tetragonal Ga1 Mn1 Sm1 (No. 129) by PBEsol -> mean atomic volume 20.2 A^3/atom
coesite (silicon(IV) oxide) by r2SCAN -> mean atomic volume 11.5 A^3/atom [lab value: volume 11.38 Å³/atom (diffraction)]
B2 RuGa (No. 221) by PET-OMAD-S (machine-learned potential) -> mean atomic volume 13.3 A^3/atom [lab value: volume 13.64 Å³/atom (diffraction)]
In3Ga2AsSb4 (R3m), +1% biaxial strain in the (0001) plane by WC -> mean atomic volume 31.9 A^3/atom
tetragonal Fe5 Ta4 Ti1 (No. 123), +1.2% biaxial strain parallel to (001) by PET-OMat-S (machine-learned potential) -> mean atomic volume 14.3 A^3/atom
Ti5CrMn6 (Immm), +3% uniaxial strain along [010] by r2SCAN -> mean atomic volume 12.8 A^3/atom
tetragonal Ga1 Na1 O4 Pb2 (No. 121) by vdW-DF3-opt1 -> mean atomic volume 17.1 A^3/atom
rhombohedral Ag1 Pt1 Sn6 (No. 148) by HSE06 -> mean atomic volume 25.1 A^3/atom
sudovikovite (platinum(IV) selenide) by r2SCAN+D3(BJ) -> mean atomic volume 21.0 A^3/atom [lab value: volume 20.18 Å³/atom (diffraction)]
trigonal Ag1 Lu1 Mo2 O8 (No. 164) by PET-MAD-S 1.6+D3(BJ) (machine-learned potential) -> mean atomic volume 16.2 A^3/atom
tetragonal Co5 Cu1 Pt1 (No. 107) by r2SCAN -> mean atomic volume 11.8 A^3/atom
trigonal Ce1 Cs2 I6 (No. 164) by PET-OMat-S (machine-learned potential) -> mean atomic volume 50.4 A^3/atom
HfZr3O8 (I-42m), +0.75% biaxial strain in the (100) plane by PET-OMat-S (machine-learned potential) -> mean atomic volume 11.6 A^3/atom
Zr3SeTe5 (P3m1) by rev-vdW-DF2 -> mean atomic volume 29.0 A^3/atom
trigonal Mo2 Se8 Ti1 W1 (No. 156) by rVV10 -> mean atomic volume 21.7 A^3/atom
Pb6CdSnS8 (P2/m) by PBEsol -> mean atomic volume 24.6 A^3/atom
cubic Se1 Te1 (No. 216) by r2SCAN -> mean atomic volume 37.6 A^3/atom
orthorhombic Co1 Cu1 S2 Y4 (No. 38), +1.5% biaxial strain parallel to (001) by PBEsol -> mean atomic volume 20.7 A^3/atom
ICl3 (P-1), at 0.5 GPa by CHGNet 0.3.0+D3(BJ) (machine-learned potential) -> mean atomic volume 27.5 A^3/atom [lab value: ICl3 (P-1) at ambient pressure: volume 30.47 Å³/atom (diffraction)]
cubic Br6 Ga1 W1 (No. 216) by SOGGA -> mean atomic volume 30.6 A^3/atom
trigonal Mo2 Se8 Zr1 (No. 164) by rVV10 -> mean atomic volume 29.2 A^3/atom
trigonal Hf2 N4 Zr3 (No. 164) by PBEsol -> mean atomic volume 12.9 A^3/atom
orthorhombic Sb1 Zr5 (No. 65) by MACE-MPA-0 (machine-learned potential) (remark: doubtful: it relaxed to a cell whose proportions differ from the given one's by over 8%) -> mean atomic volume 22.5 A^3/atom
NaPdAu3C6N6 (P312) by PBEsol -> mean atomic volume 16.2 A^3/atom